First-principles data

When Pb5S2I6 (C2/m) is measured, the optical gap is 2.0 eV (approximate value, reflection spectra). SCAN predicts that Pb₅S₂I₆ (No. 12) has a calculated band gap of 2.0 eV.

As measured, MoO3 (Pnma) has a band gap of 2.9 eV. revTPSS gives molybdite (molybdenum trioxide) (remark: it relaxed far from the starting structure) a calculated band gap of 2.0 eV.

HSE06+D3 predicts that pyrite-type nickel diselenide (remark: D3 may have made this false) has a calculated band gap of 1.0 eV.

Measurements on ZnGa2Se4 (I-4) find a band gap of 2.2 eV (defect chalcopyrite, 298 K, approximate). QSGW gives defect chalcopyrite zinc gallium selenide (No. 82) (r2SCAN-optimized structure) a calculated band gap of 3.4 eV.

In experiments on RbCuZrSe3 (Cmcm), the band gap is 0.95 eV (diffuse reflectance). DD-RSH-CAM with spin-orbit coupling gives RbCuZrSe₃ (No. 63) (r2SCAN+rVV10 optimized structure) a calculated band gap of 1.2 eV.

r²SCAN0 gives CaC2 (I4/mmm) a calculated band gap of 3.6 eV.

G0W0@r²SCAN, plus r²SCAN's shift by spin-orbit coupling predicts that antifluorite sodium telluride (r2SCAN+rVV10 optimized structure) has a calculated band gap of 3.8 eV.

r²SCANh gives siderite (iron carbonate) a calculated band gap of 2.7 eV.

HSE06+D3 predicts that Cs2HgCl4 (Pnma) has a calculated band gap of 4.3 eV.

Experimentally, OsP2 (Pnnm) has an optical gap of 1.2 eV (ceramic, 298 K, diffuse reflectance). r²SCAN0 gives marcasite-type OsP2 (Pnnm) a calculated band gap of 2.2 eV.

Experimentally, CoSe2 (Pa-3) has a band gap of 0 eV (pyrite, a metal, no gap). GGA-PBE predicts that cubic cobalt diselenide (No. 205) has a calculated band gap of 0.0 eV.

PBE+D3 gives 9R-BaRuO3 (R-3m) a calculated band gap of 0.0 eV.

r²SCAN+D3 predicts that Th3P4-type La₃Te₄ has a calculated band gap of 0.0 eV.

r²SCAN0 gives FeO (Fm-3m) (on the r2SCAN+U structure) a calculated band gap of 3.4 eV.

Experiment gives DyFeO3 (Pnma) a band gap of 2.1 eV (nanostructure). r²SCAN0 predicts that orthorhombic dysprosium orthoferrite (remark: 4f levels left out) has a calculated band gap of 5.1 eV.

Experiment gives LiGaTe2 (I-42d) a band gap of 2.41 eV. PBE0 gives chalcopyrite lithium gallium telluride (r2SCAN+rVV10 optimized structure) a calculated band gap of 3.1 eV.

Experimentally, Tl3VS4 (I-43m) has an optical gap of 1.8 eV (optical transmittance edge). HSE predicts that thallium vanadium sulfide (No. 217) has a calculated band gap of 2.9 eV.

Experiment gives Cs2MgGe3Se8 (P212121) a band gap of 2.04 eV (orthorhombic). AM05 gives Cs₂MgGe₃Se₈ (No. 19) a calculated band gap of 1.7 eV.

vdW-DF-cx gives BSb (F-43m) a calculated band gap of 0.7 eV.

CAM-B3LYP gives orthorhombic cesium lead bromide (r2SCAN+rVV10 optimized structure) a calculated band gap of 5.1 eV.

Experiment gives MnNiSb (F-43m) a band gap of 0 eV (C1_b half-Heusler, metallic, no gap). B3LYP gives half-Heusler MnNiSb (F-43m) a calculated band gap of 0.0 eV.

Experiment gives PbWO4 (I41/a) a band gap of 3.9 eV (scheelite). PBE0 predicts that stolzite (lead tungstate) (r2SCAN-optimized structure) has a calculated band gap of 5.2 eV.

As measured, SmScO3 (Pnma) has a band gap of 5.55 eV (film, ellipsometry). GGA-PBEsol predicts that perovskite samarium scandate (remark: 4f levels left out) has a calculated band gap of 4.4 eV.

As measured, NaAl11O17 (P63/mmc) has a band gap of 6.0 eV (β-alumina). r²SCAN+D3 gives sodium β-alumina (NaAl₁₁O₁₇) a calculated band gap of 5.5 eV.

Measurements on Ba5Ta4O15 (P-3m1) find a band gap of 4.5 eV (powder, diffuse reflectance). DD-RSH-CAM with spin-orbit coupling predicts that Ba5Ta4O15 (P-3m1) (on the r2SCAN structure) has a calculated band gap of 5.5 eV.

Experimentally, Y2O3 (Ia-3) has a band gap of 5.5 eV. G0W0@r²SCAN, plus r²SCAN's shift by spin-orbit coupling gives bixbyite yttrium oxide (r2SCAN-optimized structure) a calculated band gap of 6.2 eV.

In the lab, Cs2NaBiCl6 (Fm-3m) shows an optical gap of 3.42 eV (UV-vis absorption). AM05 gives cesium sodium bismuth chloride (No. 225) a calculated band gap of 3.7 eV.

r²SCAN gives KBOC (No. 160) a calculated band gap of 6.1 eV.

an optimally tuned hybrid predicts that rock-salt lithium hydride (r2SCAN-optimized structure) has a calculated band gap of 5.1 eV.

Measurements on Cu3SbSe3 (Pnma) find a band gap of 0.95 eV (powder, 295 K, optical absorption edge). PBE0 predicts that Cu₃SbSe₃ (No. 62) (r2SCAN-optimized structure) has a calculated band gap of 2.0 eV.

rVV10 predicts that rutile-type iron(II) fluoride has a calculated band gap of 0.5 eV.

PBE0 predicts that Mg₇Si₄O₁₄(OH)₂ (No. 5) has a calculated band gap of 7.2 eV.